Simulation summary

PBE+D3(BJ) gives TiPt2Se6 in P-3m1 (uniaxially strained by +1.2% along [1-100]) an a of 3.718 angstrom, a length of lattice vector c of 15.59 angstrom, a density of 8.179 g/cc, a mean nearest-neighbour distance of 2.534 angstrom, a shortest Ti nearest-neighbour distance of 2.589 angstrom and a longest Ti bond length in the first coordination shell of 2.601 angstrom.
rigid-ion Morse (force field) predicts that Mg5Zn2O7 in R-3m (-0.75% uniaxial strain along [11-20]) has an average volume per atom of 9.4 Å³/atom.
GFN1-xTB (tight binding) predicts that ordered Sn0.25Ge0.125Si0.625 in R3m has a bulk modulus K of 70 GPa.
rSCAN predicts that NaLaTi2S6 in Amm2 has an average volume per atom of 21.7 Å³/atom.
DFT (PBE) gives TaSi in Cmmm an average volume per atom of 15.8 Å³/atom.
PBE+D3(BJ) gives AgPO2 in P4mm a density of 5.822 g/cc, a mean nearest-neighbour distance of 1.943 angstrom, an a of 3.243 angstrom, a length of lattice vector c of 4.634 angstrom and a mean P-site bond distance (CN = 4) of 1.752 angstrom.
DFT (PBEsol) gives ordered Si1.5Ge1.5N4 in R3 (uniaxially strained by +3% along [0001]) an average volume per atom of 10.7 Å³/atom.
DFT (PBEsol) gives Mn3ZnTe4 in P-43m a net magnetic moment μ of 1.85 Bohr magnetons per atom.
r²SCAN+rVV10 predicts that WSnS3Se in P3m1 (+1% equibiaxial strain in (0001)) has a density of states within about 0.2 eV of the Fermi energy of 0.242 states/eV per atom.
DFT (PBE) predicts that Li4TeO5 in P-1 has an effective mass of electrons of 0.65 m_0.
revPBE predicts that Chevrel phase Mo6CaS8 has a calculated bandgap of 0.00 eV. Measurements on it find a band gap of 0 eV (Chevrel phase, a metal, no gap).
DFT (PBEsol) gives CdZnW2O8 in P2 (remark: doubtful: it includes the strain energy of another functional's geometry) an E_form of -2.10 eV atom⁻¹.
r2SCAN meta-GGA gives half-Heusler TiPtSn an average volume per atom of 19.8 Å³/atom. When TiPtSn (F-43m) is measured, the volume is 19.48 Å³/atom (diffraction).
DFT (PBEsol) gives an isolated sheet of CdCoBr4 a conduction band minimum below the vacuum level of 5.84 eV.
DFT (PBEsol) gives an isolated sheet of Sn3MgO4 (biaxially strained in plane by +1.5%) (remark: doubtful) a conduction band minimum below the vacuum level of 2.21 eV.
DFT-LDA gives La2GaBO6 in Fm-3m a density of 7.574 g/cc, a mean nearest-neighbour distance of 1.926 angstrom, an a of 7.359 angstrom and a mean B-site bond distance (CN = 6) of 1.729 angstrom.
MS2 predicts that TiSn2SSe5 in P3m1 (remark: doubtful: it includes the strain energy of another functional's geometry) has an E_form of -0.66 eV atom⁻¹.
r2SCAN meta-GGA predicts that InScO3 in R3c has an effective mass of electrons of 0.40 m_0.
r2SCAN meta-GGA gives ordered Ba0.5Sr0.5Zr0.5Ti0.5O3 in Pmmm an E_form of -3.53 eV atom⁻¹.
DFT (PBE) gives strontium disilicide in P4332 a bulk modulus K of 60 GPa. In the lab, it shows a bulk modulus of 50.3 GPa (SrSi2 type).
PBE+U gives Rb3VF8 in P63mc an average volume per atom of 17.8 Å³/atom.
DFT (PBE) predicts that B1 hafnium mononitride has a Poisson's ratio νH in the Hill approximation of 0.255, a longitudinal wave speed cL in a polycrystal of 5.939 km/s, an aggregate shear-wave velocity VS of 3.404 km/s and a θD^el of 496.6 K. As measured, it has a Poisson's ratio of 0.25 (cubic) and a Debye temperature of 291 K (NaCl type, 298 K, diffraction, X-ray Debye-Waller factors).
HSE06 hybrid DFT gives ordered Sc0.4Ga0.4Al0.2N in I-4m2 a calculated bandgap of 3.47 eV.
PBE+D3(BJ) gives Al4TeSeS2 in P3m1 (remark: doubtful: the gap is so narrow that the bands may be inverted) an effective mass of electrons of 0.53 m_0.